Relaxed structures from a DFT study of Se on O's site in PbZrO3 (Pbam)

They can include metastable forms and reference structures, such as a clean host or a free molecule. Learned potentials proposed many of the starting structures, and made any amorphous part.

A periodic cell (O47Pb16SeZr16), relaxed in r2SCAN with forces of up to 0.19 eV/Å left:
80
Lattice="-5.9157 0 8.2202 5.9157 0 8.2202 0 11.8259 0" pbc="T T T"
O -0.366 9.138 1.846
O 0.375 2.676 1.852
Se -0.003 5.905 2.256
O 0 11.821 2.425
Pb 1.193 1.37 4.092
O -1.3 1.798 4.109
O 1.811 3.917 4.118
Pb -1.82 4.423 4.058
Pb 1.821 7.393 4.054
O -1.806 7.906 4.118
O 1.303 10.022 4.109
Pb -1.191 10.454 4.097
O -2.981 5.93 5.805
O 2.989 5.888 5.806
O 0.002 11.822 5.788
O 0.003 5.914 5.992
Zr 4.373 1.479 6.141
Zr 1.469 4.418 6.11
Zr -1.465 7.403 6.111
Zr -4.371 10.345 6.141
O -2.951 11.824 6.056
O 2.959 11.82 6.055
Zr -1.514 1.459 6.165
Zr -4.461 4.422 6.212
Zr 4.463 7.401 6.212
Zr 1.52 10.363 6.165
O 0.171 2.846 6.416
O -2.775 3.062 6.39
O 3.133 3.063 6.433
O -3.136 8.754 6.432
O 2.777 8.758 6.396
O -0.17 8.979 6.416
Pb -4.678 1.412 8.127
Pb -1.585 4.439 8.056
Pb 1.59 7.386 8.063
Pb 4.681 10.409 8.13
O -1.106 1.073 8.208
O 4.759 1.155 8.218
Pb 1.269 1.545 8.176
Pb 4.206 4.48 8.222
O -4 4.752 8.228
O 1.778 4.756 8.2
O -1.774 7.066 8.201
O 4.004 7.066 8.229
Pb -4.202 7.346 8.224
Pb -1.267 10.276 8.177
O -4.755 10.669 8.217
O 1.11 10.748 8.207
O -2.516 3.05 9.856
O 2.528 8.778 9.854
O 0.309 2.741 10.071
O 3.266 3.201 10.125
O -3.26 8.622 10.124
O -0.3 9.077 10.066
Zr -1.463 1.369 10.262
Zr 4.43 1.49 10.269
Zr -4.127 4.139 10.268
Zr 1.434 4.463 10.264
O -0.002 5.907 10.337
Zr -1.428 7.36 10.266
Zr 4.131 7.68 10.27
Zr -4.428 10.33 10.269
Zr 1.466 10.452 10.262
O 2.971 0.027 10.376
O -2.973 11.799 10.377
O -2.825 5.82 10.735
O 2.825 6.005 10.732
O 0 11.823 10.727
Pb 1.15 1.564 12.349
O -1.335 1.85 12.319
O 1.337 9.972 12.32
O 1.513 4.114 12.353
Pb -1.65 4.521 12.434
Pb 1.656 7.305 12.439
O -1.508 7.708 12.353
Pb -1.146 10.261 12.356
O 0.002 11.824 14.06
O 0.003 5.912 14.37
O 0.189 2.817 14.599
O -0.188 9.008 14.6

A periodic cell (O47Pb16SeZr16, charge +2), relaxed in r2SCAN with forces of up to 0.22 eV/Å left:
80
Lattice="-5.9157 0 8.2202 5.9157 0 8.2202 0 11.8259 0" pbc="T T T"
O 0.13 2.917 1.818
O -0.435 9.2 1.867
Zr -1.497 1.467 2.079
O 0.13 0.072 2.435
Se 0.309 6.257 3.054
Pb -1.285 10.42 4.022
O -1.351 1.766 4.127
O 1.89 3.885 4.127
O -1.96 7.934 4.134
O 1.3 9.856 4.101
Pb 1.221 1.429 4.192
Pb -1.848 4.38 4.187
Pb 2.097 7.756 4.204
O 2.87 6.027 5.68
O -2.936 5.861 5.847
O 0.002 11.799 5.767
O 2.901 0.042 6.012
O -2.987 0.015 6.066
Zr 1.462 4.457 6.117
Zr -1.488 7.41 6.109
O 2.722 8.705 6.133
Zr -1.53 1.453 6.191
Zr 4.363 1.478 6.166
O -0.036 5.894 6.24
Zr -4.4 10.354 6.163
Zr 1.451 10.41 6.21
O 0.211 2.829 6.383
O -2.787 3.058 6.437
O -0.181 8.959 6.403
O 3.218 3.162 6.471
O -3.202 8.716 6.451
Pb -1.632 4.475 8.14
Pb 1.478 7.265 8.08
O -1.096 1.027 8.211
O 4.743 1.106 8.222
Pb -4.675 1.499 8.179
Pb 1.25 1.609 8.233
O 1.823 4.797 8.181
O -1.812 7.156 8.204
O 4.095 7.164 8.219
Pb -1.296 10.269 8.216
Pb 4.651 10.419 8.161
O -4.771 10.616 8.229
O 1.177 10.659 8.22
O -4.183 4.808 8.253
Pb -4.217 7.405 8.258
Pb 4.198 4.385 8.356
O -2.829 2.808 9.787
O 0.11 2.936 9.963
O 3.064 2.977 9.996
O 2.446 8.604 10.077
O -0.331 9.127 10.097
O 0.265 6.125 10.224
Zr -1.389 7.326 10.213
Zr 4.16 7.622 10.239
O -3.269 8.582 10.215
Zr -1.457 1.395 10.269
Zr -4.178 4.185 10.269
Zr 1.47 4.451 10.278
Zr -4.426 10.373 10.251
Zr 1.49 10.415 10.261
O -2.83 11.655 10.4
O 3.114 11.664 10.38
O -2.587 5.606 10.499
O 3.208 5.753 10.556
O 0.109 0.067 10.708
O -1.348 1.843 12.319
O 1.593 4.136 12.327
O -1.616 7.697 12.298
O 1.353 9.972 12.335
Pb -1.178 10.352 12.278
Pb 1.636 7.525 12.399
Pb 1.187 1.523 12.485
Pb -1.655 4.45 12.483
O -0.013 0.002 14.037
O -0.062 5.864 14.318
Zr 1.434 4.456 14.437
Zr -1.39 7.38 14.466
O 0.227 2.78 14.578
O -0.191 8.985 14.553

A periodic cell (O47Pb16SeZr16, charge +4), relaxed in r2SCAN with forces of up to 0.12 eV/Å left:
80
Lattice="-5.9157 0 8.2202 5.9157 0 8.2202 0 11.8259 0" pbc="T T T"
O 0.233 2.792 1.844
O -0.223 9.019 1.767
O 0.001 11.815 2.499
Se -0.006 6.046 3.834
Pb 1.148 1.502 3.98
O 1.3 4.37 4.029
O -1.305 7.549 4.018
Pb -1.173 10.354 4
O -1.32 1.865 4.109
Pb -2.041 4.122 4.112
Pb 2.114 7.691 4.089
O 1.3 9.873 4.099
O -0.03 11.786 5.713
O -2.995 5.916 5.78
O 2.916 5.997 5.75
O -3.016 0.045 5.965
O 2.93 0.019 5.963
Zr 4.356 1.476 6.093
Zr -4.363 10.321 6.091
Zr -1.529 1.397 6.164
O 3.156 3.177 6.232
Zr 1.482 4.473 6.175
Zr -1.508 7.351 6.202
Zr 1.517 10.412 6.161
O -2.776 3.119 6.319
O 2.799 8.719 6.277
O -3.061 8.754 6.331
O 0.119 2.927 6.498
O -0.09 8.858 6.511
O -0.008 5.896 6.687
Pb -1.393 4.319 8.022
Pb 1.423 7.45 7.962
Pb -4.705 1.471 8.127
Pb 4.724 10.364 8.11
O -1.176 1.094 8.185
O 4.704 1.196 8.189
Pb 1.21 1.544 8.209
Pb 4.235 4.322 8.244
O 1.9 4.681 8.215
O -4.474 4.908 8.235
O 4.415 6.894 8.21
O -1.873 7.134 8.23
Pb -1.223 10.248 8.2
O -4.716 10.688 8.193
O 1.181 10.712 8.182
Pb -4.224 7.478 8.272
O 0.128 2.898 9.883
O -0.174 8.976 9.95
O -2.776 3.033 9.997
O 2.757 8.794 10.008
Zr 4.227 7.549 10.12
Zr 4.39 1.444 10.233
O 3.156 3.088 10.165
Zr -4.232 4.294 10.164
Zr 1.444 4.439 10.21
Zr -1.412 7.354 10.206
O -3.157 8.733 10.177
Zr -4.4 10.379 10.224
Zr -1.503 1.422 10.262
Zr 1.5 10.408 10.253
O -3.016 0.043 10.445
O 3.018 11.777 10.424
O 0.041 5.937 10.472
O 0.006 0.015 10.597
O 2.971 5.929 10.62
O -2.996 5.952 10.603
O -1.274 1.847 12.289
O 1.574 4.085 12.308
Pb 1.564 7.187 12.286
O -1.578 7.765 12.307
O 1.267 10 12.294
Pb -1.154 10.373 12.321
Pb 1.171 1.453 12.41
Pb -1.574 4.525 12.422
O -0.045 5.864 13.97
O -0.032 11.81 14.047
Zr -1.394 7.376 14.445
Zr 1.418 4.447 14.453
O 0.19 2.813 14.552
O -0.137 8.964 14.61

A periodic cell (O47Pb16SeZr16, charge -2), relaxed in r2SCAN with forces of up to 0.13 eV/Å left:
80
Lattice="-5.9157 0 8.2202 5.9157 0 8.2202 0 11.8259 0" pbc="T T T"
O 0.406 2.606 1.837
O -0.184 8.996 1.758
Se -0.209 5.722 2.231
O -0.06 11.75 2.376
Pb 1.218 1.329 4.015
O -1.271 1.776 4.09
O 1.763 3.918 4.09
Pb 1.802 7.343 4.064
O -1.814 7.84 4.119
O 1.279 10.021 4.108
Pb -1.206 10.447 4.207
Pb -1.646 4.292 4.263
O 0.031 0.027 5.759
O 2.997 5.826 5.835
O -2.953 5.893 5.825
Zr 1.327 4.418 6.022
O -2.817 11.689 6.04
O 3.027 11.725 6.008
Zr 4.357 1.47 6.128
Zr -1.473 7.392 6.129
Zr -1.474 1.479 6.206
O -2.948 2.905 6.231
Zr -4.438 4.393 6.202
O 0.204 6.197 6.205
Zr 4.42 7.349 6.231
Zr -4.35 10.333 6.161
Zr 1.515 10.334 6.186
O 2.747 8.73 6.257
O -0.322 9.113 6.322
O 2.973 2.934 6.44
O -3.222 8.664 6.42
O 0.144 2.817 6.631
Pb 4.151 4.44 8.008
Pb -4.713 1.415 8.082
O -1.252 1.024 8.238
O 4.749 1.094 8.2
O -3.996 4.693 8.23
O 1.702 4.792 8.198
O -1.767 7.08 8.203
Pb 1.545 7.187 8.195
O 3.986 7.16 8.222
Pb -1.277 10.279 8.172
Pb 4.676 10.336 8.196
O -4.686 10.67 8.21
O 1.067 10.699 8.205
Pb 1.435 1.658 8.255
Pb -1.342 4.548 8.318
Pb -4.259 7.222 8.292
O 3.166 3.041 9.729
O 2.903 9.184 9.803
O -2.42 3.148 10.014
O 0.364 2.737 10.096
O -0.146 8.965 10.084
O -0.201 5.693 10.175
O -3.127 8.704 10.167
Zr -1.47 1.36 10.252
Zr 4.412 1.468 10.256
Zr -4.147 4.146 10.251
Zr -1.422 7.358 10.276
Zr 4.126 7.714 10.286
Zr -4.417 10.296 10.277
Zr 1.439 10.431 10.271
O -3.035 0.055 10.442
Zr 1.653 4.441 10.4
O 2.831 0.178 10.461
O 2.487 6.363 10.466
O -2.971 5.916 10.62
O -0.026 0.006 10.775
Pb 1.19 1.509 12.264
O -1.314 1.876 12.337
Pb -1.49 4.439 12.275
O -1.471 7.604 12.344
O 1.352 9.963 12.325
O 0.984 4.41 12.385
Pb -1.162 10.209 12.491
Pb 1.578 7.28 12.573
O 0.081 0.054 14.038
O -0.254 9.06 14.541
O 0.103 6.043 14.566
O 0.04 2.922 14.71

A periodic cell (O47Pb16SeZr16, charge -1, atomic moments summing to 0.6 μB), relaxed in r2SCAN with forces of up to 0.17 eV/Å left:
80
Lattice="-5.9157 0 8.2202 5.9157 0 8.2202 0 11.8259 0" pbc="T T T"
O 0.405 2.62 1.838
O -0.224 9.033 1.787
Se -0.175 5.762 2.259
O -0.051 11.767 2.396
Pb 1.206 1.341 4.028
O -1.29 1.788 4.09
O 1.778 3.92 4.103
Pb 1.796 7.33 4.073
O -1.844 7.859 4.119
O 1.302 10.034 4.114
Pb -1.192 10.445 4.196
Pb -1.635 4.295 4.256
O 0.026 0.028 5.767
O -2.937 5.877 5.81
O 2.988 5.854 5.832
O -2.839 11.695 6.044
O 3.03 11.736 6.024
Zr 4.365 1.48 6.136
Zr 1.416 4.404 6.064
O 0.108 6.074 6.094
Zr -1.472 7.396 6.136
Zr -1.506 1.462 6.193
O -2.921 2.939 6.221
Zr -4.455 4.4 6.22
Zr 4.433 7.357 6.223
Zr -4.362 10.332 6.162
Zr 1.523 10.34 6.184
O 2.752 8.732 6.328
O -0.289 9.083 6.341
O -3.228 8.661 6.428
O 0.121 2.841 6.535
O 3.007 2.957 6.46
Pb -4.707 1.406 8.106
Pb 4.19 4.44 8.095
O -1.207 1.061 8.23
O 4.752 1.112 8.208
Pb 1.333 1.6 8.205
O -3.977 4.7 8.241
O 1.713 4.769 8.195
O -1.773 7.058 8.203
O 4.009 7.101 8.225
Pb 1.598 7.252 8.187
Pb -1.267 10.273 8.182
Pb 4.658 10.347 8.188
O -4.705 10.672 8.212
O 1.059 10.75 8.203
Pb -1.408 4.542 8.26
Pb -4.242 7.272 8.296
O 2.822 9.102 9.727
O 3.213 3.125 9.934
O -2.408 3.167 10.036
O -0.147 8.951 10.04
O 0.353 2.717 10.068
O -3.142 8.696 10.132
O -0.225 5.667 10.204
Zr -1.473 1.366 10.257
Zr 4.402 1.46 10.253
Zr -4.144 4.141 10.26
Zr 1.564 4.455 10.338
Zr -1.429 7.362 10.282
Zr 4.121 7.718 10.287
Zr -4.419 10.31 10.279
Zr 1.44 10.43 10.274
O -3.041 0.064 10.415
O 2.847 0.143 10.424
O 2.505 6.328 10.474
O -2.969 5.916 10.664
O -0.045 11.812 10.76
Pb 1.177 1.531 12.275
O -1.307 1.883 12.336
Pb -1.496 4.449 12.264
O -1.475 7.632 12.344
O 1.354 9.955 12.32
O 1.131 4.28 12.367
Pb -1.168 10.24 12.492
Pb 1.612 7.299 12.564
O 0.07 0.048 14.028
O 0.084 6.008 14.517
O -0.254 9.061 14.551
O 0.063 2.909 14.714

A periodic cell (O47Pb16SeZr16, charge +1, atomic moments summing to 0.8 μB), relaxed in r2SCAN:
80
Lattice="-5.9157 0 8.2202 5.9157 0 8.2202 0 11.8259 0" pbc="T T T"
O 0.202 2.836 1.808
O -0.413 9.191 1.878
O 0.097 0.054 2.423
Se 0.213 6.12 2.646
O -1.324 1.763 4.128
O 1.883 3.909 4.127
Pb -1.837 4.426 4.145
O -1.887 7.925 4.125
O 1.334 9.965 4.113
Pb -1.228 10.445 4.056
Pb 1.194 1.387 4.183
Pb 1.93 7.646 4.241
O -2.946 5.885 5.81
O 2.954 5.938 5.795
O 0.009 11.812 5.782
O 2.911 0.047 6.043
O -2.979 0.018 6.055
Zr 1.458 4.449 6.116
O -0.005 5.915 6.051
Zr -1.474 7.417 6.11
Zr -1.523 1.458 6.197
Zr 4.368 1.481 6.163
Zr -4.473 4.449 6.225
Zr -4.388 10.348 6.154
Zr 1.493 10.391 6.21
O 2.753 8.732 6.28
O 0.215 2.817 6.391
O -2.779 3.062 6.422
O -3.179 8.726 6.426
O -0.16 8.965 6.39
O 3.202 3.138 6.485
Pb 1.523 7.32 8.108
O -1.08 1.016 8.214
O 4.734 1.114 8.224
Pb -4.677 1.467 8.181
Pb 1.254 1.602 8.22
Pb -1.639 4.464 8.159
O -4.096 4.792 8.247
O 1.785 4.787 8.196
O -1.782 7.119 8.197
O 4.065 7.129 8.243
Pb -4.221 7.376 8.24
Pb -1.29 10.287 8.206
Pb 4.674 10.423 8.15
O -4.765 10.632 8.224
O 1.142 10.693 8.23
Pb 4.173 4.418 8.311
O -2.777 2.807 9.721
O 0.128 2.901 9.982
O 3.114 3.054 10.046
O 2.427 8.646 10.017
O -0.361 9.142 10.112
O -3.282 8.581 10.154
Zr -1.449 1.387 10.282
Zr 4.42 1.484 10.294
Zr -4.143 4.137 10.278
Zr 1.434 4.472 10.292
O 0.196 6.106 10.282
Zr -1.431 7.35 10.251
Zr 4.141 7.666 10.254
Zr -4.408 10.348 10.263
Zr 1.48 10.443 10.272
O -2.834 11.66 10.385
O 3.084 11.71 10.392
O -2.608 5.604 10.529
O 3.048 5.852 10.638
O 0.093 0.067 10.733
O -1.362 1.862 12.323
O 1.54 4.127 12.346
O -1.609 7.682 12.334
O 1.339 9.962 12.332
Pb -1.174 10.297 12.29
Pb 1.653 7.439 12.407
Pb 1.176 1.531 12.48
Pb -1.64 4.497 12.503
O -0.006 0.009 14.043
O -0.021 5.9 14.354
Zr -1.414 7.395 14.466
O 0.218 2.792 14.59
O -0.185 8.999 14.58

A periodic cell (O47Pb16SeZr16, charge +3, atomic moments summing to 0.8 μB), relaxed in r2SCAN:
80
Lattice="-5.9157 0 8.2202 5.9157 0 8.2202 0 11.8259 0" pbc="T T T"
O 0.216 2.797 1.841
O -0.208 9.015 1.786
O -0.006 11.824 2.447
Se -0.043 5.987 3.778
Pb 1.127 1.478 3.983
O 1.301 4.317 4.025
O -1.32 7.555 4.01
Pb -1.139 10.373 3.996
O -1.322 1.785 4.109
Pb -2.059 4.083 4.122
Pb 2.086 7.723 4.106
O 1.305 10.024 4.098
O -2.994 5.907 5.8
O 2.94 5.978 5.799
O -0.032 11.796 5.765
O -3.024 0.04 5.975
O 2.94 0.03 5.98
Zr 4.358 1.486 6.096
Zr -4.36 10.313 6.094
Zr -1.54 1.393 6.177
O 3.14 3.163 6.235
Zr 1.477 4.479 6.159
Zr -1.49 7.341 6.18
Zr 1.535 10.416 6.167
O -3.048 8.753 6.32
O -2.812 3.084 6.371
O 2.85 8.77 6.363
O 0.097 2.936 6.491
O -0.065 8.85 6.493
O -0.005 5.896 6.666
Pb -1.395 4.33 8.031
Pb 1.428 7.448 7.979
Pb -4.703 1.47 8.145
Pb 4.722 10.361 8.125
O -1.176 1.088 8.197
O 4.701 1.187 8.181
Pb 1.206 1.551 8.19
Pb 4.215 4.344 8.236
O 1.88 4.671 8.209
O -4.487 4.909 8.24
O 4.44 6.889 8.221
O -1.851 7.14 8.216
Pb -1.219 10.241 8.18
O -4.711 10.694 8.183
O 1.171 10.737 8.19
Pb -4.199 7.473 8.263
O 0.114 2.9 9.869
O -0.156 8.973 9.921
O -2.785 3.026 9.982
O 2.769 8.804 9.977
Zr 4.232 7.546 10.123
O -3.119 8.771 10.133
Zr 4.378 1.445 10.222
O 3.127 3.071 10.153
Zr -4.236 4.296 10.165
Zr 1.435 4.439 10.215
Zr -1.418 7.363 10.218
Zr -4.383 10.383 10.22
Zr 1.497 10.404 10.25
Zr -1.499 1.427 10.263
O -3.01 0.056 10.425
O 0.034 5.936 10.424
O 3.007 11.776 10.412
O 0.006 0.015 10.626
O -2.987 5.943 10.581
O 2.955 5.929 10.607
O -1.267 1.869 12.289
O 1.483 4.111 12.312
Pb 1.547 7.174 12.303
O -1.466 7.731 12.313
O 1.266 9.978 12.291
Pb -1.144 10.357 12.33
Pb 1.161 1.453 12.412
Pb -1.56 4.553 12.428
O -0.042 5.862 14.009
O -0.031 11.807 14.015
Zr -1.396 7.385 14.441
Zr 1.413 4.439 14.458
O 0.18 2.808 14.571
O -0.121 8.967 14.628

A periodic cell (O47Pb16SeZr16, charge +6), relaxed in r2SCAN with forces of up to 0.14 eV/Å left:
80
Lattice="-5.9157 0 8.2202 5.9157 0 8.2202 0 11.8259 0" pbc="T T T"
O -0.013 3.054 1.929
Se -1.27 4.41 1.93
O -0.088 8.934 1.906
Zr -1.45 1.284 2.13
O 0.045 11.817 2.485
Pb 1.813 7.523 3.946
O 1.59 4.279 4.045
O -1.667 7.56 4.068
O 1.386 9.991 4.131
Pb -1.056 10.318 4.131
O -1.443 1.78 4.161
Pb 1.269 1.418 4.301
Pb -1.87 4.383 4.685
O -0.063 11.754 5.778
O 2.833 0.19 5.966
O -3.096 5.972 5.985
Zr 1.372 4.451 6.052
O -0.234 5.716 6.14
Zr -4.355 10.39 6.131
O -3.128 0.201 6.24
Zr -1.511 1.432 6.201
O 3.29 3.254 6.162
O 2.809 6.049 6.164
Zr -1.435 7.453 6.157
Zr 1.575 10.408 6.192
O 0.263 2.743 6.271
O -3.058 8.784 6.276
O -0.009 8.877 6.411
O -2.678 3.218 6.473
O 2.928 8.876 6.494
Pb 4.065 4.787 7.59
Pb 1.63 7.479 7.986
Pb -4.575 1.38 8.092
Pb 4.779 10.391 8.095
O -1.043 1.153 8.241
O 4.769 1.152 8.247
Pb 1.322 1.585 8.219
O 1.682 4.528 8.199
Pb -1.334 4.583 8.206
O -1.698 7.097 8.209
O 4.388 7.053 8.225
Pb -1.18 10.335 8.224
O -4.711 10.708 8.232
O 1.171 10.752 8.213
O -4.598 4.798 8.301
Pb -4.137 7.408 8.287
O 2.726 8.771 9.949
O -2.588 3.124 9.999
O -0.172 9.026 10.048
O -3.086 8.777 10.11
O 0.372 2.761 10.157
O 3.363 3.219 10.209
Zr -4.101 4.307 10.226
Zr 4.285 7.658 10.202
Zr -1.417 1.419 10.277
Zr 1.413 4.509 10.299
O -0.076 5.84 10.334
Zr -1.391 7.434 10.26
Zr -4.313 10.386 10.268
Zr 1.501 10.424 10.277
O -2.885 0.011 10.439
O 2.906 0.074 10.375
O 3.173 5.754 10.37
O -3.161 6.076 10.369
O -0.011 11.783 10.704
Pb 1.267 1.625 12.336
O -1.254 1.884 12.337
O -1.722 7.618 12.322
O 1.415 9.994 12.325
Pb -1.194 10.426 12.265
O 1.622 4.167 12.377
Pb -1.567 4.319 12.356
Pb 1.77 7.543 12.539
O -0.141 11.679 14.111
O -0.333 5.641 14.246
Zr -1.423 7.528 14.348
Zr -1.459 1.451 14.401
Zr 1.366 4.451 14.521
O 0.314 2.686 14.553
O 0.008 8.884 14.569

A periodic cell (O47Pb16SeZr16, charge -4), relaxed in r2SCAN with forces of up to 0.19 eV/Å left:
80
Lattice="-5.9157 0 8.2202 5.9157 0 8.2202 0 11.8259 0" pbc="T T T"
O 0.328 2.757 1.841
O -0.346 9.166 1.866
Se 0.018 6.069 2.116
Zr 1.419 10.299 2.058
O 0.009 0.047 2.322
Pb 1.2 1.268 4.015
Pb -1.79 4.479 3.959
Pb -1.582 10.191 3.974
O -1.264 1.777 4.105
O 1.748 3.955 4.095
Pb 1.794 7.41 4.083
O -1.352 7.784 4.148
O 1.649 10.236 4.114
O 2.955 5.92 5.742
O -2.862 5.854 5.878
O -2.962 0.004 6.003
O 0.236 0.242 5.987
O 0.072 5.94 6.042
Zr -1.501 1.435 6.127
Zr 1.443 4.381 6.132
Zr -1.436 7.387 6.11
Zr 1.461 10.358 6.134
Zr 4.396 1.48 6.175
O -3.064 8.799 6.152
Zr -4.393 10.377 6.199
O 3.028 11.774 6.229
O 3.16 3.098 6.28
O 2.798 8.758 6.344
O -2.81 3.006 6.431
O 0.027 2.986 6.392
O -0.047 8.914 6.625
Pb 1.586 7.42 7.934
Pb -1.592 4.384 7.957
Pb 1.277 1.345 8.122
Pb 4.559 10.361 8.14
O -1.139 1.122 8.204
O 4.729 1.293 8.232
Pb -4.692 1.422 8.158
O 1.737 4.63 8.198
O -3.992 4.761 8.215
O 3.993 7.021 8.17
O -1.804 7.113 8.232
Pb -4.213 7.337 8.219
O -4.605 10.642 8.223
Pb 4.269 4.631 8.259
Pb -1.146 10.252 8.345
O 1.099 10.824 8.25
O 2.743 9.041 9.208
O -2.551 3.038 9.888
O -0.128 8.908 10.046
O -3.259 8.609 10.11
Zr -1.466 1.334 10.249
O 0.307 2.687 10.191
O 3.236 3.18 10.246
Zr 1.43 4.442 10.232
O -3.004 0.014 10.318
O 2.814 0.201 10.3
Zr 4.378 1.495 10.263
Zr -4.154 4.17 10.262
Zr -1.447 7.321 10.277
O -0.028 5.864 10.367
Zr 3.89 7.789 10.354
Zr 1.611 10.28 10.388
O 2.885 5.905 10.591
O -0.047 11.698 10.637
O -2.839 5.819 10.775
Pb 1.17 1.58 12.239
O -1.338 1.73 12.324
Pb 1.538 7.617 12.315
O -1.587 7.782 12.336
O 1.578 4.102 12.352
O 1.031 10.005 12.423
Pb -1.295 10.387 12.383
Pb -1.696 4.436 12.511
O -0.001 0.007 14.165
Zr 1.46 4.44 14.392
Zr -1.389 7.383 14.401
O 0.225 2.801 14.567
O -0.172 5.695 14.558
O -0.203 8.996 14.781

A periodic cell (O47Pb16SeZr16, charge -3, atomic moments summing to 0.6 μB), relaxed in r2SCAN with forces of up to 0.23 eV/Å left:
80
Lattice="-5.9157 0 8.2202 5.9157 0 8.2202 0 11.8259 0" pbc="T T T"
O 0.343 2.735 1.84
O -0.36 9.164 1.84
Se 0.01 6.044 2.083
Zr 1.425 10.301 2.067
O -0.009 0.03 2.352
Pb 1.17 1.268 4.033
Pb -1.795 4.49 3.974
Pb -1.579 10.187 4.003
O -1.273 1.815 4.112
O 1.745 3.944 4.104
Pb 1.764 7.396 4.057
O -1.329 7.77 4.138
O 1.496 10.152 4.13
O 2.96 5.91 5.753
O -2.883 5.885 5.869
O -2.979 0.009 5.994
O 0.173 0.183 5.955
Zr -1.515 1.433 6.129
Zr 1.452 4.38 6.131
O 0.063 5.924 6.055
Zr -1.425 7.384 6.104
O -3.064 8.812 6.099
Zr 4.394 1.489 6.17
Zr -4.408 10.382 6.208
Zr 1.485 10.368 6.157
O 3.008 11.795 6.172
O 3.164 3.103 6.305
O 2.799 8.759 6.349
O 0.066 2.941 6.43
O -2.797 3.026 6.427
O -0.06 8.929 6.59
Pb -1.59 4.391 7.996
Pb 1.584 7.409 7.963
Pb 1.242 1.386 8.134
Pb 4.585 10.371 8.144
O -1.155 1.104 8.207
O 4.72 1.286 8.235
Pb -4.697 1.438 8.151
O 1.771 4.643 8.205
Pb 4.261 4.575 8.238
O -3.99 4.769 8.216
O 3.996 6.998 8.179
O -1.804 7.136 8.226
Pb -4.21 7.321 8.218
O -4.615 10.65 8.231
O 1.09 10.828 8.249
Pb -1.154 10.251 8.302
O 2.754 9.031 9.225
O -2.552 3.038 9.883
O -0.119 8.917 10.027
O -3.253 8.617 10.137
O 0.316 2.688 10.164
O 3.262 3.209 10.22
Zr 1.431 4.45 10.245
Zr -1.473 1.336 10.256
Zr 4.393 1.498 10.274
Zr -4.152 4.166 10.274
O -0.048 5.84 10.332
Zr -1.435 7.325 10.284
Zr 3.951 7.761 10.307
Zr 1.586 10.293 10.347
O -3.011 0.002 10.373
O 2.852 0.154 10.367
O 2.856 5.963 10.641
O -0.052 11.705 10.622
O -2.841 5.825 10.773
Pb 1.159 1.578 12.241
O -1.331 1.753 12.322
O -1.52 7.766 12.344
O 1.583 4.085 12.35
Pb 1.595 7.634 12.354
O 1.056 10.046 12.407
Pb -1.249 10.364 12.383
Pb -1.688 4.47 12.496
O -0.016 0.007 14.166
Zr 1.472 4.446 14.391
Zr -1.422 7.388 14.416
O -0.124 5.752 14.503
O 0.22 2.813 14.581
O -0.189 8.983 14.752

A periodic cell (O47Pb16SeZr16), relaxed in r2SCAN with forces of up to 0.13 eV/Å left:
80
Lattice="-5.9157 0 8.2202 5.9157 0 8.2202 0 11.8259 0" pbc="T T T"
O -0.126 9.007 1.787
O 0.142 2.877 1.968
Zr -1.403 7.401 2.05
Zr 1.433 4.503 2.086
O 0.045 5.963 2.255
Zr 1.518 10.284 2.417
O -0.028 11.795 2.622
Pb -1.764 4.405 4.011
Pb 1.143 1.525 4.143
O -1.362 1.9 4.126
O 1.66 4.141 4.131
Pb 1.821 7.263 4.14
O -1.604 7.678 4.094
Pb -1.284 10.421 4.204
O 1.279 9.786 4.305
O -2.939 11.773 5.614
O -2.901 5.853 5.828
O -0.026 11.802 5.79
O 2.99 5.891 5.884
O 2.971 11.803 5.997
Zr -1.585 1.435 6.14
O 0.038 5.917 6.054
Zr -1.405 7.357 6.15
Zr 4.394 1.451 6.155
Zr 1.411 4.419 6.174
O -3.15 8.703 6.223
Zr 1.55 10.35 6.249
O 0.129 2.818 6.402
O -2.836 3.032 6.44
O 3.125 3.061 6.362
O 2.833 8.762 6.509
O -0.16 8.957 6.502
O -1.282 1.112 8.22
O 4.721 1.236 8.221
Pb 1.14 1.546 8.216
Pb -4.666 1.977 8.22
Pb -1.799 4.376 8.215
Pb 4.144 4.365 8.216
O -4.213 4.744 8.22
O 1.781 4.68 8.219
O 4.225 7.001 8.22
O -1.824 7.143 8.219
Pb 1.783 7.381 8.224
Pb -4.177 7.609 8.217
Pb -1.234 10.185 8.22
Pb 4.714 10.275 8.222
O 1.152 10.78 8.22
Se -4.363 11.032 8.218
O 2.84 8.771 9.925
O -0.155 8.952 9.931
O 0.135 2.812 10.041
O -2.829 3.039 10.002
O 3.133 3.07 10.083
O -3.145 8.709 10.212
Zr 1.549 10.35 10.19
Zr -1.584 1.435 10.296
Zr 4.393 1.451 10.283
Zr 1.41 4.42 10.263
Zr -1.407 7.358 10.289
O 0.028 5.909 10.385
O 2.963 11.81 10.445
O -2.908 5.86 10.613
O 2.979 5.901 10.553
O -0.028 11.801 10.65
O -2.944 11.779 10.824
O 1.272 9.783 12.133
Pb -1.286 10.423 12.239
Pb 1.142 1.523 12.287
O -1.363 1.898 12.314
O 1.658 4.142 12.307
Pb 1.818 7.259 12.309
O -1.603 7.681 12.345
Pb -1.764 4.404 12.415
O -0.026 11.796 13.815
Zr 1.518 10.284 14.02
O 0.054 5.971 14.186
Zr 1.433 4.5 14.352
Zr -1.402 7.4 14.391
O 0.135 2.882 14.476
O -0.127 9.008 14.653
